Ti2VTe4 (C2/m) was studied in r²SCAN, where its max. atomic moment equals 2.42 μB, its saturation magnetisation μ_0M_s equals 0.07 T and its modulus of the electron spin polarization P(EF) equals 93 %.

the cubic DyGa3 (111) surface (Pm-3m, No. 221) was studied in RPBE, where its non-dissociative N2 adsorption energy with the RPBE functional equals -0.28 eV.

lanthanum iron garnet (Fe5La3O12) was studied in r2SCAN+U, where its calculated energy band gap equals 2.29 eV.

Within RPBE, the (101) surface of NdPd2Ge (Pnma) (remark: on (101), S nearest to Nd, H to Ge) is found to have an activation barrier Ea for H2S(ads) dissociation calculated with the RPBE functional of 0.07 eV and a RPBE transition-state energy for H2S dissociation of -0.366 eV.

orthorhombic N3TiZr2 (Immm, No. 71) was studied in PBEsol, where its magnetization M equals 0.00 μB per atom.

Within PBEsol, MAX-phase CGeNb2 is found to have a formation energy from the elements of -0.62 eV atom⁻¹.

Within r2SCAN+rVV10, tetragonal Ca9O2Sn3 (P4/mmm, No. 123) is found to have a formation energy from the elements of -1.47 eV atom⁻¹.

The (110) surface of pre-perovskite PbTiO3 (I4/m) was studied in the study of adsorption in HSE06 (starting from r2SCAN's structures), where its OH adsorption energy (HSE06) equals 1.97 eV.

Within r²SCAN, Na3SiO3(NH2) (P-1) is found to have a magnetization M of 0.00 μB per atom.

Within r²SCAN, the monoclinic Ir3La6Zn (20-1) surface (P2_1/m, No. 11) is found to have an E_surf of 0.54 J/m².

monoclinic Ga7N8Sc (Cm, No. 8) was studied in r2SCAN+rVV10, where its density equals 5.74 g/cm3, its decomposition energy ΔEd (compound minus competing phases) equals 75 meV atom⁻¹ and its cohesive energy of the solid equals 4.82 eV atom⁻¹.

Within r2SCAN+rVV10, tetragonal AgGaIn4Se8 (P-42m, No. 111) is found to have a cell volume per atom of 27.8 Å³/atom.

tetragonal Ga2SnTe (I-42d, No. 122) was studied in HSE06, where its calculated minimum direct energy gap equals 0.60 eV and its calculated Eg (with SOC) equals 0.40 eV.

Within r²SCAN, the (110) surface of Ta4Nb4Ru (I4/mmm) is found to have a work function φ of 4.71 eV.

orthorhombic Ga2GeMgN4 (Pmn2_1, No. 31) was studied in the study of doping limits (r2SCAN+rVV10, against HSE06's band edges), where its VBM-referenced Fermi energy at the hole-doping limit equals 1.59 eV and its n-type pinning energy below the CBM equals 0.91 eV.

orthorhombic MoN2Zr (Pnma, No. 62) was studied in r²SCAN, where its cell volume per atom equals 11.0 Å³/atom.

monoclinic AgCaGe (C2/m, No. 12) was studied in r²SCAN, where its incompressibility equals 62 GPa.

cubic BiMg32Si15 (Im-3m, No. 229) was studied in r2SCANh, where its calculated energy band gap equals 0.00 eV.

Within r2SCAN+U, the monoclinic Ca2Mn3O8 (31-1) surface (C2/m, No. 12) is found to have a H adsorption energy at an anion site of -1.63 eV.

CNSF5 (Pnma) was studied in r2SCAN+rVV10, where its energy of the self-trapped hole level above the valence band maximum equals 3.73 eV and its stabilisation energy of the self-trapped hole relative to the delocalised hole equals 1.253 eV.

B2 RhSm was studied in r²SCAN, where its cell volume per atom equals 21.0 Å³/atom. As measured, RhSm (Pm-3m) has a volume of 20.82 Å³/atom (diffraction).

Within r²SCAN, rhombohedral KPd2Sn (R-3m, No. 166) is found to have a density of 5.75 g/cm3, a decomposition energy ΔEd (compound minus competing phases) of 28 meV atom⁻¹, a cohesive energy of the solid of 3.47 eV atom⁻¹ and a D(EF) of 0.37 per eV per atom.

Within the study of doping limits (r2SCAN+rVV10, against HSE06's band edges), tetragonal MgN2Zr (I4_1/amd, No. 141) is found to have an n-type pinning energy below the CBM of -0.57 eV and a VBM-referenced Fermi energy at the hole-doping limit of 1.18 eV.

Within the study of doping limits (r2SCAN+rVV10, against HSE06's band edges), orthorhombic BaCu2Se4Sn (Ama2, No. 40) is found to have an n-type pinning energy below the CBM of 0.507 eV and a VBM-referenced Fermi energy at the hole-doping limit of 0.20 eV.

Within HSEsol, triclinic La2NbO24P4S2Ta (P1, No. 1) is found to have a magnetization M of 0.00 μB per atom.

Within r2SCAN+U, monoclinic NiO4V (C2/m, No. 12) is found to have a density of 4.32 g/cm3, a decomposition energy ΔEd (compound minus competing phases) of 125 meV atom⁻¹ and a D(EF) of 0.17 per eV per atom.

Within r2SCAN+rVV10, tetragonal CdHgMg2S4 (P-4m2, No. 115) is found to have a formation energy from the elements of -1.06 eV atom⁻¹.

The (11-20) surface of Nb2PdAl3 (P63/mmc) was studied in r²SCAN, where its work function φ equals 4.42 eV.

Within HSE06 with spin-orbit coupling where it matters, at 300 K, monoclinic AsP3Sn2Zn2 (C2, No. 5) is found to have a HSE06 density-of-states hole mass mdh of 0.48 m_e.

Within r²SCAN, calcite CaCO3 (R-3c) is found to have a self-trapping energy EST for electrons of 1.94 eV and a depth of the electron polaron state below the conduction band minimum of 4.71 eV.

Ni2SiO4 (Fd-3m) was studied in r2SCAN+U, at 300 K with vibrations, where its V(300 K) from r2SCAN+U including phonons equals 9.44 Å³/atom. In the lab, it shows a volume of 9.30 Å³/atom (296 K, diffraction).

orthorhombic N6Sr (Fddd, No. 70) was studied in r2SCANh, where its cell volume per atom equals 14.9 Å³/atom.